At the HSE06@PBE level, ordered W<sub>0.75</sub>Mo<sub>0.25</sub>O<sub>3</sub> (space group No. 75) (-1% isotropic strain within the (001) plane) shows a calculated band gap of 2.5 eV.
According to PBE+D3(BJ), BeCd<sub>4</sub>Te<sub>8</sub>Zn<sub>3</sub> (space group No. 6) (+2% isotropic strain within the (100) plane) has a calculated band gap of 1.2 eV.
At the HSE06@PBE level, Cl<sub>2</sub>Hg (space group No. 64) shows a calculated band gap of 4.0 eV. When Cl2Hg (Pnma) is measured, the optical gap is 4.45 eV (300 K, optical absorption edge).
At the GGA-PBEsol level, Sc5Al2N7 (space group C2/m) shows a calculated band gap of 0.3 eV.
At the r2SCAN+rVV10 level, Bi2Te2S (space group R3m) shows a calculated band gap of 0.8 eV. As measured, Bi2Te2S (R-3m) has a band gap of 0.22 eV (polycrystal, from the Seebeck coefficient against temperature).
At the GGA-PBEsol level, Ga3AlAs4 (space group Cm) (+3% uniaxial strain along [001]) shows a calculated band gap of 0.5 eV. Measurements on Ga0.75Al0.25As (alloy, F-43m) find a band gap of 1.81 eV (film, 300 K, direct, reflectivity).
At the LDA+U level, EuCd2Sb2 (space group P-3m1, no. 164) (at 6 GPa) shows a calculated band gap of 0.0 eV. Measurements on EuCd2Sb2 (P-3m1) at ambient pressure find a band gap of 0.52 eV (4 K, infrared transmission edge).
At the HSE06 hybrid DFT level, a two-dimensional crystal of ordered Cd<sub>0.5</sub>Zn<sub>0.5</sub>Br<sub>2</sub> shows a calculated band gap of 4.5 eV.
According to r2SCAN meta-GGA, Rb2TeI6 (space group Fm-3m) (on the lattice of Cs2TeI6) has a calculated band gap of 1.6 eV. In experiments on unstrained Rb2TeI6 (P4/mnc), the optical gap is 1.43 eV (optical).
According to DFT-LDA, Au<sub>9</sub>HgSn<sub>2</sub> (space group No. 5) (+1% isotropic strain within the (001) plane) has a calculated band gap of 0.0 eV.
At the HSE06@PBE level, ordered Sn<sub>0.2</sub>Si<sub>0.8</sub>C (space group No. 156) shows a calculated band gap of 1.7 eV.
At the HSE06@PBE level, BiI3 (space group P-3) (+1.2% biaxial strain in the (0001) plane) shows a calculated band gap of 3.1 eV. Experimentally, unstrained BiI3 (R-3) has an optical gap of 1.81 eV (298 K, absorption edge, 200 um thick, optical transmission).
At the GFN1-xTB (tight binding) level, a two-dimensional crystal of MoS<sub>4</sub>Se<sub>2</sub>W<sub>2</sub> (in-plane strain: -1.5%, biaxial) shows a calculated band gap of 2.0 eV.
At the HSE06@PBE level, Mg<sub>5</sub>O<sub>6</sub>Zn (space group No. 157) shows a calculated band gap of 4.6 eV.
At the B3LYP level, B<sub>7</sub>GaN<sub>8</sub> (space group No. 44) (at 0.5 gigapascals) shows a calculated band gap of 2.8 eV.
According to GGA-PBEsol, cotunnite F<sub>2</sub>Sr has a calculated band gap of 7.2 eV.